Simulation summary

With r²SCAN, we obtain for NaLa₂(CO₃)₃F [P6̄m2] an energy of formation of -2.6 eV/atom.
With GGA-PBE, we obtain for Ti₃O [P3̄1c] an energy of formation of -1.4 eV/atom.
Calculations on ThHgPo₃ [Cmcm] with r2SCAN+rVV10 yield a shear modulus of 17 GPa and a Young's modulus of 45 GPa.
Calculations on KSiF5·H2O [Cm] (gap: HSE06) with the Bethe-Salpeter equation (on r2SCAN's bands) yield a binding energy of the lowest singlet exciton by the Bethe-Salpeter equation of 1.606 eV, a height of the first bright exciton above the lowest singlet of 0.000 meV, a total oscillator strength of the first bright exciton of 0.15 per nm³, a best-polarised oscillator strength of the first bright exciton of 0.4 per nm³ and a height of the lowest singlet exciton above the lowest triplet of 338.5 meV.
With r²SCAN, we obtain for RbLiZrF₆ [P4/nmm] a density of 3.44 g/cm³, an energy above competing phases of 32 meV/atom and a cohesive energy of 5.14 eV/atom.
With r2SCAN+U, we obtain for NaNiF6 [R-3] a density of 3.32 g/cm³, an energy above competing phases of 88 meV/atom and a states at Fermi level of 0.73 per eV per atom.
With r²SCAN, we obtain for La2NiGe3 [Fmmm] an energy of formation of -0.9 eV/atom.
With r²SCAN, we obtain for LaThTaO6 [Cmc21] a density of 8.41 g/cm³, an energy above competing phases of 18 meV/atom and a cohesive energy of 7.60 eV/atom.
With r2SCAN+U, we obtain for FePO₄ (iron(III) phosphate) [P6₃] a computed least direct gap of 3.20 eV.
With r²SCAN, we obtain for K₃NaTh₂O₆ [C2/c] a volume of 18 Å³/atom. Experimentally, it has a volume of 17.76 Å³/atom (diffraction).
Calculations on RuRh2B2 [R3m] with GGA-PBE yield an energy of formation of -0.2 eV/atom.
With GGA-PBE, we obtain for PdPtAl [Pnma] an energy of formation of -0.9 eV/atom.
With HSE06, we obtain for PbTiGeO5 [Fmmm] a computed band gap of 4.2 eV.
Calculations on VCrFeSb₃ [R3c] with r²SCAN yield a bulk modulus of 78 GPa.
With r²SCAN, we obtain for Sr₂YPO₆ [Fm3̄m] a density of 5.39 g/cm³, an energy above competing phases of 249 meV/atom and a cohesive energy of 5.89 eV/atom.
With r2SCAN+rVV10, we obtain for NbTeBr₃ [P1̄] a density of 4.90 g/cm³, an energy above competing phases of 61 meV/atom and a cohesive energy of 3.59 eV/atom.
With r²SCAN, we obtain for FrBiF₆ [Fm3̄m] a density of 3.50 g/cm³ and an energy above competing phases of 37 meV/atom.
With r²SCAN, we obtain for BeSO4 [Pc] a volume of 11 Å³/atom. Measurements on BeSO4 (I-4) find a volume of 11.59 Å³/atom (diffraction).
With r²SCAN, we obtain for YMnNi [C2/m] (remark: the magnetic order is undecided) a largest atomic moment of 3.77 μB, a magnetisation of 0.00 T, a size of the spin polarisation at Fermi level of 0.0 % and a lead of parallel spins over the best other order of -3 meV per magnetic atom.
With r2SCAN+rVV10, we obtain for RbInSe₂ (rubidium indium diselenide) [I4̄m2] an energy of formation of -1.1 eV/atom.
With r²SCAN, we obtain for Li₃Al₂(PO₄)₃ [P1] a volume of 12 Å³/atom.
Calculations on Na₃BiO₄ [P2/c] with r²SCAN yield a density of 5.48 g/cm³, an energy above competing phases of -74 meV/atom and a cohesive energy of 3.64 eV/atom.
With r2SCAN+U, we obtain for CeU₂O₆ [I4/mmm] a largest atomic moment of 1.56 μB, a magnetisation of 0.38 T, a size of the spin polarisation at Fermi level of 100 % and a lead of parallel spins over the best other order of 14 meV per magnetic atom.
Calculations on TiMoSi [P6̄2m] with r²SCAN yield a density of 6.34 g/cm³, an energy above competing phases of 56 meV/atom, a cohesive energy of 5.59 eV/atom and a states at Fermi level of 0.91 per eV per atom.
With HSE06, we obtain for CF2 [Pnma] a computed least direct gap of 6.93 eV.
Calculations on CaW₂O₇ [Cmc2₁] with r²SCAN yield a density of 6.91 g/cm³, an energy above competing phases of 147 meV/atom and a cohesive energy of 6.29 eV/atom.
With GGA-PBE, we obtain for Na₃Fe₂O₃(PO₄) [P1] a volume of 15 Å³/atom.
With r2SCAN+U+rVV10, we obtain for Rb₂VBr₄F₂ [I4/mmm] a computed band gap of 1.4 eV.
Calculations on BaCuScSe₃ [Cmcm] with r²SCAN yield an energy to give off solid Se of 1.16 eV per Se atom and a mass that the first step gives off as Se of 8.2 %.
With HSE06, we obtain for BiBAsO3(BO3) [R3] a net moment of 0.0 μB/atom.
Calculations on Cs₂CdTiTe₄ [I4̄2m] with r²SCAN yield a density of 4.95 g/cm³, an energy above competing phases of 45 meV/atom and a cohesive energy of 3.00 eV/atom.
With r2SCAN+U, we obtain for NiO (nickel monoxide) [P6₃/mmc] a computed band gap of 3.4 eV. Experiment gives NiO (rock-salt, Fm-3m) a band gap of 4.0 eV (approximate, gap for the d states).